First-principles data

[HSE06@PBE] hexagonal S2W (space group P63/mmc), point defect V(S)⁰, 24-atom cell: calculated largest energy gap near the Fermi level = 0.939 eV, calculated energy gap between occupied and unoccupied states = 0.939 eV [lab value: undoped S2W (P63/mmc): band gap = 1.4 eV (bulk, indirect)]
[HSE06@PBE] trigonal Al2GaSb3 (space group P3m1), point defect Ga(Al)⁰ (site 2 of 2), 24-atom cell: calculated largest energy gap near the Fermi level = 1.074 eV, calculated energy gap between occupied and unoccupied states = 1.074 eV
[mBJ] MgS (space group P63mc), Hg substituting for Mg (site 4 of 4), 1 in 24: calculated largest energy gap near the Fermi level = 3.871 eV, calculated energy gap between occupied and unoccupied states = 3.871 eV
[LAK] α-Al2O3, point defect O(i)⁰, 40-atom cell: calculated largest energy gap near the Fermi level = 5.766 eV, calculated energy gap between occupied and unoccupied states = 5.766 eV [lab value: undoped Al2O3 (α, R-3c): band gap = 8.7 eV (single crystal)]
[PBE] trigonal C3Si2Sn (space group P3m1), point defect C(Si)⁰ (site 2 of 2), 24-atom cell: calculated largest energy gap near the Fermi level = 0.616 eV, calculated energy gap between occupied and unoccupied states = 0.616 eV
[LDA] monoclinic As2S3 (space group C2/m), point defect Sn(As) (3-fold site), 8.33% Sn: calculated largest energy gap near the Fermi level = 0.620 eV, calculated energy gap between occupied and unoccupied states = 0.000 eV [lab value: undoped As2S3 (amorphous): optical gap = 2.5 eV (absorption energy)]
[LDA] InPS4 (space group C2), As substituting for S (site 1 of 2), under +0.75% of biaxial strain in the (100) plane, 5% As: calculated largest energy gap near the Fermi level = 1.165 eV, calculated energy gap between occupied and unoccupied states = 0.374 eV [lab value: undoped InPS4 (I-4): band gap = 3.44 eV]
[PBE] Bi2Sb2Se3Te3, neutral Te-on-Se antisite (next to 1 Bi and 2 Sb) in a sheet, 20-atom cell: calculated largest energy gap near the Fermi level = 0.734 eV, calculated energy gap between occupied and unoccupied states = 0.734 eV